Calculated properties

Q: What does DFT (r2SCAN) give for TiFeCoIn (space group F-43m)?
A: The density is 8.487 g/cm³, the mean distance to the nearest neighbour is 2.603 Å, the lattice constant a is 6.011 Å and the mean distance from the In site to its 8 nearest neighbours is 2.603 Å.

Q: What does DFT (PBEsol) give for CuAu intermetallic (space group P3̄m1, No. 164)?
A: The volume is 14.6 Å³ per atom.
As measured, CuAu (P4/mmm) has a volume of 14.39 Å³/atom (diffraction).

Task: estimate the DFT (PBEsol) result for ZnSiS3 (space group R-3).
Answer: static dielectric constant 15.5

Task: estimate the PBEsol on HSE06 bands + SOC result for Be2SSe (space group P-4m2).
Answer: electron mobility at 300 K (mean over directions) 614.7 cm²/(V s), electron mobility at 300 K (in the basal plane) 525.7 cm²/(V s), electron mobility at 300 K (along c) 792.7 cm²/(V s), hole mobility at 300 K (mean over directions) 227.8 cm²/(V s), hole mobility at 300 K (in the basal plane) 243.0 cm²/(V s) and hole mobility at 300 K (along c) 197.3 cm²/(V s)

Q: What does DFT (r2SCAN) give for D022 tantalum trialuminide ((100) plane strained biaxially by -1%)?
A: The lattice constant c is 8.420 Å, the density is 7.051 g/cm³, the mean distance to the nearest neighbour is 2.707 Å, the shortest distance from Al to its first shell of neighbours is 2.707 Å, the longest distance from Al to its first shell of neighbours is 2.856 Å and the strain normal to the (100) plane is 0.589 %.
Measurements on unstrained TaAl3 (DO22, I4/mmm) find a = 3.84, c = 8.56 Å. Measurements on unstrained TaAl3 (I4/mmm) find a density of 7.02 g/cm³ (given as specific gravity).

Task: estimate the PET-OMat-S (machine-learned potential) result for Pb₂Ge₂STe₃ (space group R3m, No. 160).
Answer: volume 30.1 Å³ per atom

Task: estimate the DFT (r2SCAN) result for the potassium sodium zinc oxide KNaZn₃O₄ (space group Cm, No. 8).
Answer: mean electron effective mass 0.29 electron masses

Q: What does PBEsol+DMFT give for CsCl-type RuSi (space group Pm-3m)?
A: The largest lasting moment of a d shell in the paramagnet is 0.040 μB, the largest instantaneous moment of a d shell is 1.401 μB and the mass enhancement of the quasiparticles is 1.051.

Q: What does TM give for the mercury antimonide HgSb₂ (space group I4₁22, No. 98)?
A: The density of states within about 0.2 eV of the Fermi level is 0.238 states/eV per atom.

Task: estimate the r²SCAN+D3(BJ) result for HfTi3N4 (space group I4/mmm).
Answer: density of states within about 0.2 eV of the Fermi level 0.402 states/eV per atom

Task: estimate the rVV10 result for 1T-hafnium disulfide (space group P3̄m1, No. 164) (+1.5% shear, axes [11̄00] and [112̄0]) (remark: without LO-TO splitting).
Answer: highest zone-center phonon frequency 323 cm⁻¹
When unstrained HfS2 (P-3m1) is measured, the highest zone-centre phonon is 338 cm⁻¹ (Raman at room temperature).

Q: What does WC give for β-platinum dioxide (space group Pnnm, No. 58) (remark: without LO-TO splitting)?
A: The highest zone-center phonon frequency is 704 cm⁻¹.
As measured, PtO2 (α, P-3m1) has a highest zone-centre phonon of 560 cm⁻¹ (Eg, highest of Raman-active modes only, Raman scattering).

Q: What does hybrid DFT (HSE06) give for CuSnBi intermetallic (space group P6₃mc, No. 186)?
A: The volume is 25.0 Å³ per atom.

Task: estimate the r²SCAN+rVV10 result for W₂MnS₄Se₂ (space group P3m1, No. 156) (remark: not the ground state).
Answer: density of states within about 0.2 eV of the Fermi level 0.156 states/eV per atom, spin polarisation near the Fermi level 78.28 % and largest spin moment on one atom 3.315 μB

Task: estimate the SevenNet-0 (machine-learned potential) result for Cs₂GeF₄Br₂ (space group I4/mmm, No. 139).
Answer: volume 29.8 Å³ per atom

Q: What does r²SCAN+D3(BJ)-ATM give for the titanium ruthenium silicide TiRuSi (space group I4mm, No. 107)?
A: The volume is 13.7 Å³ per atom.
In the lab, TiRuSi (Ima2) shows a volume of 14.16 Å³/atom (diffraction).

Q: What does DFT (PBEsol) give for Ag2AlBSe4 (space group I-4)?
A: The bulk modulus is 72 GPa.

Q: What does SOGGA give for the rubidium iridium sulfide RbIrS₂ (space group R3̄m, No. 166)?
A: The lowest optical phonon at the zone centre (negative if imaginary) is 80.63 cm⁻¹, the mean electronic relative permittivity is 9.332 and the long-wavelength refractive index (mean over directions) is 3.055.

Q: What does OFR2 give for ZrRhNiCu intermetallic (space group Pmmm, No. 47)?
A: The volume is 13.8 Å³ per atom.

Task: estimate the rSCAN result for YAsO₃ (space group R3m, No. 160).
Answer: theoretical band gap 4.65 eV

Task: estimate the SCAN+rVV10 result for monoclinic arsenic telluride (uniaxial ε_[001] = -4.5%, ε_⊥ = 0).
Answer: energy relative to the unstrained cell 9.503 meV/atom and uniaxial stress, positive in tension -2.396 GPa

Task: estimate the PET-MAD-S 1.6 (machine-learned potential) result for the lithium cadmium zinc antimonide Li₂CdZnSb₂ (space group R3m, No. 160).
Answer: elastic constant C44 24.71 GPa, Poisson's ratio (Hill average) 0.232, longitudinal speed of sound in a polycrystal 3.876 km/s, transverse speed of sound in a polycrystal 2.290 km/s and elastic Debye temperature 265.7 K

Task: estimate the DFT (r2SCAN) result for L12 TiPd₃ (space group Pm3̄m, No. 221) ((001) plane strained biaxially by +2%) (remark: without LO-TO splitting).
Answer: highest zone-center phonon frequency 212 cm⁻¹

Task: estimate the PBEsol+SOC result for Co₃NiCu₂Sn₂ intermetallic (space group Fmmm, No. 69).
Answer: net magnetic moment 0.15 μB per atom

Q: What does DFT (PBEsol) give for AgSnP (space group R3m)?
A: The static dielectric constant is 12.4.

Task: estimate the rVV10 result for HfZrS₃Se (space group Pm, No. 6) (+1% strain applied along the [001] axis).
Answer: theoretical band gap 0.73 eV

Task: estimate the DFT (PBEsol) result for anti-CdI2-type Ti2O (space group P-3m1) (+1.5% shear strain between [11-20] and [1-100]).
Answer: lowest optical phonon at the zone centre (negative if imaginary) 157.0 cm⁻¹

Task: estimate the PET-OMAD-S+D3(BJ) (machine-learned potential) result for Al₅PSb₄ (space group R3m, No. 160) (at a pressure of 4.5 GPa).
Answer: mean lattice thermal conductivity at 300 K 9.700 W/(m K), lattice thermal conductivity across the c axis at 300 K 11.29 W/(m K) and mean lattice thermal conductivity at 300 K with a single isotope of each element 9.778 W/(m K)

Task: estimate the DFT (r2SCAN) result for Mo2Cr3Fe (space group R-3m) (+3% uniaxial strain along [11-20]) (remark: without LO-TO splitting).
Answer: highest zone-center phonon frequency 367 cm⁻¹

Task: estimate the DFT (r2SCAN) result for powellite (calcium molybdate) ((110) plane strained biaxially by +2%).
Answer: lattice constant c 11.61 Å, density 4.168 g/cm³, mean distance to the nearest neighbour 1.888 Å, shortest distance from Mo to its first shell of neighbours 1.774 Å, longest distance from Mo to its first shell of neighbours 1.782 Å and strain normal to the (110) plane -1.434 %
Experiment gives unstrained CaMoO4 (I41/a) a = 5.222, c = 11.425 Å (diffraction). Experiment gives unstrained CaMoO4 (tetragonal, I41/a) a density of 4.35 g/cm³ (298 K).

Q: What does DFT (PBEsol) give for Y₃PdAg₂ intermetallic (space group P4/mmm, No. 123)?
A: The elastic constant C33 is 116.1 GPa, the elastic constant C44 is 34.97 GPa, the Poisson's ratio (Hill average) is 0.335, the longitudinal speed of sound in a polycrystal is 4.111 km/s, the transverse speed of sound in a polycrystal is 2.047 km/s and the elastic Debye temperature is 243.2 K.

Q: What does AM05 give for SrCdZn intermetallic (space group P4/nmm, No. 129)?
A: The volume is 26.6 Å³ per atom.